Calculated properties

formula	symmetry	system	method	remark	result	lab value
wurtzite zinc oxide	-	ε_[0001] = -0.5%, uniaxial	GW (G0W0 from LDA)	-	calculated direct gap E_g,dir 2.216 eV	unstrained ZnO (wurtzite, P63mc): band gap = 3.4 eV (300 K)
L10 iron platinum	P4/mmm	external pressure of 20 GPa	PBE	-	volume change -7.727 %	-
TiMoN2	Pmm2	-	SevenNet-l3i5 (machine-learned potential)	-	volume 10.2 Å³ per atom	-
InAlN2	P3m1	-	PET-OMat-S (machine-learned potential)	-	C44 69.16 GPa	-
LaCo4Ni6Ge2	P4/nmm	-	PBE	-	volume 13.0 Å³ per atom	-
KLaSn2Se6	P4/mmm	-	PET-OMAD-S (machine-learned potential)	-	volume 29.1 Å³ per atom	-
Co2PdPtCu4	P4mm	external pressure of 5 GPa	PBE	-	DOS near E_F (about ±0.2 eV) 0.720 states/eV per atom; spin polarization near E_F -49.29 %; max. atomic spin moment m_s 1.741 Bohr magnetons	-
AgP2SbSe6	C2	-	PBE+D3(BJ)	-	calculated VBM–CBM gap 0.88 eV	-
MgCd2SnO4	Amm2	ε_[010] = -2%, uniaxial	HSE06@PBE	-	calculated VBM–CBM gap 1.08 eV	-
Hg2SeS	P-4m2	-1.2% (100) biaxial strain	LDA	-	volume 26.2 Å³ per atom	-
SnGe	P63mc	-	SCAN	without LO-TO splitting	highest Γ-point phonon frequency 237 cm-1	-
WMoTe4	P-6m2	+3% biaxial (0001) strain at constant perpendicular cell length	rev-vdW-DF2	-	mean nearest-neighbour (NN) spacing 2.756 Å; shortest W–neighbor distance in the first coordination shell 2.758 Å; d_max from W to its first coordination shell 2.758 Å	-
wurtzite SiGe	-	-	LDA	-	calculated VBM–CBM gap 0.40 eV	Si0.5Ge0.5 (alloy, amorphous): optical gap = 1.43 eV (film, hydrogenated a-Si,Ge:H, about 50 at.% Ge, magnetron sputtered, Tauc plot)
CoNi3Si4	R3	+3% (0001) biaxial strain	GFN1-xTB (tight binding)	doubtful: it relaxed to a cell whose proportions differ from the given one's by over 8%	average in-plane stress (σ_xx + σ_yy)/2 (tensile > 0) 0.552 GPa	-
SrCaTa2O6	I-42m	-1.5% biaxial strain in the (110) plane	LDA	-	calculated VBM–CBM gap 0.00 eV	-
CoPd2Ni	Cm	-	revPBE	-	DOS near E_F (about ±0.2 eV) 1.230 states/eV per atom; mean magnitude of the group velocity on the Fermi surface 2.505 10⁵ m/s; spin polarization near E_F -78.10 %; max. atomic spin moment m_s 2.010 Bohr magnetons	-
TaAlN2	P-3m1	-	MACE-MPA-0 (machine-learned potential)	-	bulk elastic modulus 267 GPa	-
LaAgSb2	P4/nmm	-2.4% (100) biaxial strain	PET-OMAD-S (machine-learned potential)	-	volume 24.8 Å³ per atom	-
aluminum telluride	P-3m1	+2.4% strain along the [11-20] axis, no transverse cell relaxation	PBE+D3(BJ)	-	mean nearest-neighbour (NN) spacing 2.741 Å; shortest Al–neighbor distance in the first coordination shell 2.691 Å; d_max from Al to its first coordination shell 2.989 Å	-
Sr2ScBiO6	C2/c	-	SCAN	-	calculated direct gap E_g,dir 2.339 eV	-
Al2NP	P3m1	-	PBEsol	-	C44 47.25 GPa	-
berlinite aluminum phosphate	-	-	PBE	-	volume 13.8 Å³ per atom	volume = 12.88 Å³/atom (298 K, diffraction)
Ba2TiNbO6	P4/mmm	-	MACE-MPA-0 (machine-learned potential)	-	lowest ω_opt(Γ) (< 0 if imaginary) -98.53 cm-1	-
RuNbO4	Cmmm	-	LDA	-	DOS near E_F (about ±0.2 eV) 0.678 states/eV per atom; spin polarization near E_F -35.82 %; max. atomic spin moment m_s 0.602 Bohr magnetons	-